{"compound": "TaNbMo2Ir4Si4", "space_group": "Pm, no. 6", "system": "biaxially strained by -2.4% in the (001) plane", "method": "PET-OMat-S (machine-learned potential)", "energy difference ΔE with respect to the unstrained lattice [meV atom⁻¹]": 22.62, "average in-plane stress (tensile positive) [GPa]": -10.67}
{"compound": "In2AsP", "space_group": "P3m1, no. 156", "system": "biaxially strained by -1% in the (0001) plane", "method": "PET-OMat-S (machine-learned potential)", "atomic volume [Å³ per atom]": 27.6}
{"compound": "InAl3N4", "space_group": "Cm, no. 8", "system": "under uniaxial strain of +1.5% in the [010] direction", "method": "r2SCAN meta-GGA", "theoretical E_g [eV]": 2.83}
{"compound": "Sc2InGaO6", "space_group": "R3", "system": "+2% biaxial strain in the (11-20) plane, other dimensions held", "method": "HSE06+D3(BJ)-ATM", "theoretical minimum direct band gap [eV]": 5.266}
{"compound": "FeAlO3", "space_group": "R32, no. 155", "method": "MACE-MPA-0 (machine-learned potential)", "remark": "not the ground state", "atomic volume [Å³ per atom]": 9.7, "observed": "FeAlO3 (Pna21): volume 9.85 Å³/atom (298 K, diffraction)"}
{"compound": "HfZrTi2O8", "space_group": "C2/m, no. 12", "system": "under uniaxial strain of -0.75% in the [001] direction", "method": "CHGNet 0.3.0 (machine-learned potential)", "energy difference ΔE with respect to the unstrained lattice [meV atom⁻¹]": 0.273, "uniaxial stress (+ tensile, − compressive) [GPa]": -0.969}
{"compound": "WFe2Al", "space_group": "Fm-3m", "method": "GGA-PBE", "remark": "not the ground state", "mass density [g cm⁻³]": 10.62, "mean nearest-neighbour (NN) spacing [angstrom]": 2.540, "unit-cell parameter a [angstrom]": 5.865, "average of the 8 shortest interatomic distances from the W site [angstrom]": 2.540}
{"compound": "cubic PbVO3", "system": "spin-restricted", "method": "r2SCAN meta-GGA", "density of states within about 0.4 eV of the Fermi energy [states/eV per atom]": 0.383}